Formula, Symmetry, System, Theory, Remark, Mean atomic volume [Å3/atom], observed
rhombohedral ordered Sc₂SiTe₀.₂₅Se₀.₇₅, No. 166, -, r²SCAN, -, 21.3, -
cubic LiLuNiSn, No. 216, -, WC, -, 16.3, -
monoclinic La₃Ru₂Ge₃, No. 12, (010) plane strained biaxially by -2%, r²SCAN, -, 22.9, -
trigonal Eu₂H₃Cl, No. 164, -, GGA-PBEsol, -, 14.7, -
AuHgGa2, Cmcm, -, r²SCAN, -, 19.7, -
orthorhombic Ir₂Pd₂CoNi₃Si₄, No. 42, Fmm2 ordering, SevenNet-0 (machine-learned potential), -, 12.6, -
hexagonal Zr₃IrCoNiAl₃, No. 174, (0001) plane strained biaxially by +2.4%, GGA-PBEsol, -, 16.1, -
trigonal CsGeSbI₆, No. 162, -, r²SCAN, -, 47.2, -
trigonal TiSn₃SSe₇, No. 156, at a pressure of 4 GPa, PET-MAD-S 1.6+D3(BJ) (machine-learned potential), -, 22.6, -
hexagonal CaSb, No. 194, (0001) plane strained biaxially by +3%, r²SCAN, "doubtful: the k-mesh, or the interpolation on it, may be too coarse", 33.9, -
orthorhombic CH₄N₂Se, No. 26, -, DFT-LDA, -, 10.8, -
cubic Lu₃InC, No. 221, -, GGA-PBEsol, -, 21.0, -
trigonal TeAs₂, No. 164, -, MACE-MPA-0+D3(BJ) (machine-learned potential), -, 24.3, -
GeS2, P42/nmc, +1% uniaxial strain along [001], rVV10, -, 22.9, unstrained GeS2 (I-42d): volume = 22.88 Å³/atom (diffraction)
hexagonal Hf₂OsAl₃, No. 194, -, optPBE-vdW, -, 17.0, -
tetragonal Ba₂Cu₂ZnO₂S₂, No. 139, -, MACE-MPA-0 (machine-learned potential), -, 17.9, -